Computed values

## lanthanum sulfide [Fddd, orthorhombic]
HISS results
theoretical bandgap energy: 3.42 eV
experimental value: La2S3 (phase not stated): band gap = 2.7 eV

## beta-Ti3Au [Pm-3n, cubic]
r2SCAN results
E_form: -0.40 eV/atom

## α-PbO2-type germanium dioxide, -0.75% biaxial strain in the (001) plane
r2SCAN results
unit cell dimension a: 4.278 Å
b lattice parameter: 5.286 Å
lattice parameter c: 4.796 Å
crystal density: 6.408 g/cm^3
average nearest-neighbor distance: 1.858 Å
shortest O–neighbor distance in the first coordination shell: 1.858 Å
experimental value: unstrained GeO2 (phase not stated): density = 4.228 g/cm³ (given as specific gravity)

## WO3 [Pbcn], +1% uniaxial strain along [100], other dimensions held
DSH results
theoretical lowest direct bandgap: 3.633 eV
experimental value: unstrained WO3 (P21/c): smallest direct gap = 3.5 eV (direct optical gap, photoelectrochemical)

## TaW4 [R-3m, rhombohedral], +1% biaxial strain in the (11-20) plane
PBEsol results
density of electronic states g(E) within roughly 0.2 eV on either side of the Fermi level: 0.387 states/eV per atom
energy relative to the unstrained structure: 4.580 meV atom⁻¹
mean in-plane stress σ∥ (positive = tensile): 4.589 GPa

## K3In2Br5 [I4/mmm], +1.12% shear strain between [110] and [001]
PET-OMat-S (machine-learned potential) results
wavenumber of the lowest-lying optical phonon at the Brillouin zone centre (negative if imaginary): 17.42 cm-1

## La2ZnO2 [I4/mmm, tetragonal]
PBEsol results
remark: doubtful
phonon resistivity ρph perpendicular to c at T = 300 K: 64.30 μΩ cm
electron mean free path λ (300 K): 3.334 nm

## Cd4MgZnSe5Te [Cm, monoclinic]
HSE06 results
unit cell dimension a: 16.02 Å
b lattice parameter: 4.317 Å
lattice parameter c: 10.31 Å
crystal density: 5.136 g/cm^3
average nearest-neighbor distance: 2.591 Å
conventional-cell β: 105.6 degrees

## PtAu [P63/mmc, hexagonal]
revTPSS results
density of electronic states g(E) within roughly 0.2 eV on either side of the Fermi level: 0.577 states/eV per atom
average Fermi velocity: 6.428 10⁵ m/s

## CaWSe4 [I41/a]
optB88-vdW results
me*: 0.78 m₀

## CoPdPt2N [P4/mmm, tetragonal], on the lattice of CoPdNi2N
r2SCAN results
wavenumber of the lowest-lying optical phonon at the Brillouin zone centre (negative if imaginary): -162.6 cm-1

## CuAl2AsS2 [I-4m2, tetragonal]
PET-OMat-S (machine-learned potential) results
C44: 47.11 GPa
νH: 0.292
longitudinal sound velocity vl (polycrystalline): 5.913 km/s
speed of sound (shear waves, polycrystal): 3.203 km/s
Debye temperature from elastic constants: 390.6 K

## AcCuTeO6 [P312], +2.4% shear strain between [11-20] and [0001]
HSE06 results
magnetic moment per atom: 0.22 μB per atom

## Fe3Ni3SbAs2 [P-62m, hexagonal]
PBEsol results
remark: not the ground state
theoretical bandgap energy: 0.00 eV

## AsS5F [P1, triclinic]
rVV10 results
volume per atom: 23.2 Å^3/atom

## K2CdSnBr6 [R3, rhombohedral]
PBEsol results
me*: 0.39 m₀

## orthorhombic antimony selenide, -1% uniaxial strain along [001]
r²SCAN+D3(BJ) results
wavenumber of the lowest-lying optical phonon at the Brillouin zone centre (negative if imaginary): 17.16 cm-1

## γ-magnesium orthogermanate, -1.5% uniaxial strain along [001]
PBEsol results
energy relative to the unstrained structure: 1.476 meV atom⁻¹
uniaxial stress (tension positive): -3.185 GPa

## Y2ZrAl6 [P6/mmm, hexagonal]
LDA results
density of electronic states g(E) within roughly 0.2 eV on either side of the Fermi level: 0.334 states/eV per atom

## Cs2SnBr4I2 [I4/mmm]
r2SCAN results
remark: doubtful
hole eff. mass (directional harmonic avg.): 1.039 m₀

## sodium antimony disulfide [Pm, monoclinic]
PBEsol results
G_VRH: 16.78 GPa
E_Hill: 42.15 GPa
νH: 0.256
longitudinal sound velocity vl (polycrystalline): 3.681 km/s
speed of sound (shear waves, polycrystal): 2.107 km/s
Debye temperature from elastic constants: 245.3 K

## SrPt3P [P4mm, tetragonal]
PET-MAD-S 1.6 (machine-learned potential) results
E_form: -0.95 eV/atom

## 2H-tin disulfide [P-3m1, trigonal]
PBE0 results
theoretical bandgap energy: 2.87 eV
experimental value: band gap = 2.28 eV (single crystal, XPS and inverse photoemission)

## scheelite-type strontium molybdate
LDA+U results
volume per atom: 13.7 Å^3/atom
experimental value: volume = 14.55 Å³/atom (diffraction)

## L10 NiFe [P4/mmm, tetragonal], +1% biaxial strain in the (110) plane
vdW-DF2 results
remark: without LO-TO splitting
highest-frequency Γ mode without LO–TO splitting: 250 cm-1

## titanium monoselenide [P63/mmc, hexagonal], +0.5% uniaxial strain along [0001]
PET-OMAD-S (machine-learned potential) results
remark: without LO-TO splitting
highest-frequency Γ mode without LO–TO splitting: 281 cm-1

## cubic perovskite BaMoO3, +3.6% biaxial strain in the (001) plane, other dimensions held
v2-sregTM results
density of electronic states g(E) within roughly 0.2 eV on either side of the Fermi level: 0.446 states/eV per atom

## Cd3Zn3S2Se4 [P3m1, trigonal], -0.8% uniaxial strain along [1-100]
r²SCAN+D3(BJ)-ATM results
energy relative to the unstrained structure: 0.275 meV atom⁻¹
uniaxial stress (tension positive): -0.452 GPa

## 6H-silicon carbide, at 2.5 GPa
r2SCAN results
theoretical bandgap energy: 2.40 eV
experimental value: SiC (6H, P63mc) at ambient pressure: band gap = 3.02 eV (298 K)

## ordered GaAl0.5In0.5NAs [Pm, monoclinic]
r2SCAN results
density of electronic states g(E) within roughly 0.4 eV on either side of the Fermi level: 0.022 states/eV per atom
max. Γ phonon freq. (computed cell): 652.7 cm-1
E_mix (ref. GaAlNAs and GaInNAs, both Pmn21): 8.030 meV atom⁻¹

## Ru2Al3 [I4/mmm, tetragonal], +1% uniaxial strain along [100]
PBEsol results
theoretical bandgap energy: 0.00 eV

## LiTaIrAl [F-43m, cubic]
HSE06 results
remark: doubtful: it includes the strain energy of another functional's geometry
E_form: -0.84 eV/atom